Simulation summary

We ran r2SCAN+D3(BJ) on LuI₃ [P6₃/m, No. 176] and found that its calculated bandgap energy is 2.7 eV. In the lab, LuI3 (R-3) shows a band gap of 4.2 eV. We ran LDA on A15 Nb₃Si and found that its density of states N(E) averaged over approximately E_F ± 0.2 eV is 1.367 states/eV per atom. We ran LDA+U on U₃O₈ [P-62m, No. 189] and found that its cell volume per atom is 15 Å³ per atom. As measured, U3O8 (C222) has a volume of 15.08 Å³/atom (diffraction). When KYO₂ [P6₃/mmc, No. 194] is calculated with QSGW, the calculated bandgap energy is 7.4 eV. When Pd₂Al [I4/mcm, No. 140] is calculated with mBEEF, the E_form is -0.8 eV per atom. We ran MACE-MPA-0 (machine-learned potential) on InGa₄Sb₅ [Cm, No. 8] and found that its cell volume per atom is 31 Å³ per atom. When Sr₂LaNbO₆ [C2/m, No. 12] is calculated with r²SCAN, the E_form is -3.3 eV per atom. When Sr₂HfSe₄ [P2₁/m, No. 11] (in the Ba₂HfSe₄ lattice) is calculated with PBEsol, the effective mass of electrons is 0.69 mₑ. When BaMn₂PSb [I4mm, No. 107] (in the BaMn₂PAs lattice) is calculated with PBEsol, the density of states N(E) averaged over approximately E_F ± 0.2 eV is 0.660 states/eV per atom, the electron spin polarization in an energy window around E_F is -18.32 %, the maximum local spin moment is 1.674 μ_B, the E_MAE (easy axis > 0) is 0.159 meV per atom, the MCA energy density (+ easy axis, − easy plane) is 1.372 MJ/m³ and the M_orb for the most magnetic atomic species is 0.032 μ_B. When Re3Se2Te4 [P-6m2] is calculated with optB86b-vdW, the density of states N(E) averaged over approximately E_F ± 0.2 eV is 0.930 states/eV per atom, the electron spin polarization in an energy window around E_F is 18.61 % and the maximum local spin moment is 0.588 μ_B. When FeNb₂S₆ [Cm, No. 8] (uniaxially strained by +0.8% along [010]) is calculated with LDA, the calculated bandgap energy is 1.1 eV. When Cr₃Ge [Pm-3n, No. 223] (-3% equibiaxial strain in (111)) is calculated with PBEsol (remark: doubtful: the average over energy may be far from the value at the Fermi level itself, and can even change the other way), the density of states N(E) averaged over approximately E_F ± 0.2 eV is 0.724 states/eV per atom. When Tl₂VSCl₅ [I4mm, No. 107] (+2% equibiaxial strain in (001)) is calculated with r²SCAN, the calculated bandgap energy is 0.9 eV. We ran r²SCAN on Y2CoMnCSi2 [Cm] (-3% uniaxial strain along [001], other dimensions held) and found that its density of states N(E) averaged over approximately E_F ± 0.2 eV is 0.380 states/eV per atom, its strain energy is 10.49 meV per atom and its σ_uniaxial (tensile > 0) is -7.539 GPa. We ran GFN1-xTB (tight binding) on GeSi3C3 [R3m] (at 10 GPa) and found that its density of states N(E) averaged over approximately E_F ± 0.4 eV is 0.206 states/eV per atom. When CSe2 [Pbcn] (at 4 GPa) is calculated with r2SCAN+rVV10, the cell volume per atom is 23 Å³ per atom. When PtS [P4₂/mmc, No. 131] (+0.75% equibiaxial strain in (001)) is calculated with LDA, the harmonic mean of the directional hole effective masses is 0.334 mₑ, the strain energy is 1.035 meV per atom and the average of the two in-plane principal stresses (tension taken as positive) is 1.203 GPa. When LiYbCd [P-6m2] (-3% uniaxial strain along [11-20]) is calculated with rMS-RPBEl, the density of states N(E) averaged over approximately E_F ± 0.2 eV is 0.671 states/eV per atom. We ran PBEsol on Y₄Pt₄GaSn [P4/mbm, No. 127] and found that its E_form is -1.1 eV per atom. We ran HISS on CuPtF6 [P-1] and found that its effective mass of electrons is 2.45 mₑ. When Fe₂Al₃ [P-3m1, No. 164] is calculated with PBEsol+SOC (remark: not the ground state), the density of states N(E) averaged over approximately E_F ± 0.2 eV is 0.899 states/eV per atom, the maximum local spin moment is 1.681 μ_B and the largest magnitude of the atomic orbital moment μ_L is 0.073 μ_B. When Hf2MoWO10 [Pm] (-0.5% biaxial strain in the (001) plane) is calculated with r²SCAN, the strain energy is 0.877 meV per atom and the average of the two in-plane principal stresses (tension taken as positive) is -1.889 GPa. We ran PBEsol+D3(BJ) on CaK₂Se₂ [P-3m1, No. 164] and found that its effective mass of electrons is 0.24 mₑ. We ran r²SCAN on Pd₅PbAs [P4/mmm, No. 123] and found that its E_form is -0.4 eV per atom.